Calculated properties

## MgHg2Te3 in Cmc2_1
DFT-r2SCAN results
mean atomic volume: 35 Å³/atom

## Al2NP in P3m1, pressure: 3 GPa
DFT-PBEsol results
mean atomic volume: 15 Å³/atom

## Zr3IrCoNiAl3 in P-6
SOGGA results
mean atomic volume: 16 Å³/atom

## ZrPd2Sn in Fm-3m
PET-MAD-S 1.6 (machine-learned potential) results
mean atomic volume: 18 Å³/atom

## tetragonal scheelite bismuth vanadium tetraoxide
optB88-vdW results
mean atomic volume: 13 Å³/atom
experiment: BiVO4 (Pbcn): volume = 13.46 Å³/atom (diffraction)

## Hf2ZrGa3 in Cmmm, biaxially strained by +2.25% in the (001) plane
DFT-HSE06 results
mean atomic volume: 19 Å³/atom

## Ti3S in R-3c
DFT-r2SCAN results
mean atomic volume: 17 Å³/atom

## AuGaSe2 in P42/m
DFT (LDA) results
remark: doubtful: it relaxed to a cell whose proportions differ from the given one's by over 8%
mean atomic volume: 27 Å³/atom

## ordered Sn0.25Si0.75 in Pmm2
DFT (LDA) results
mean atomic volume: 22 Å³/atom

## Mg3GaO in Pm-3m
DFT-r2SCAN results
mean atomic volume: 15 Å³/atom

## SnSiO4 in I-4, at 5 GPa
PBEsol+D3(BJ) results
remark: doubtful: it relaxed to a cell whose proportions differ from the given one's by over 8%
mean atomic volume: 13 Å³/atom

## Pb3ZnSTe3 in Amm2
r²SCAN+rVV10+SOC results
mean atomic volume: 32 Å³/atom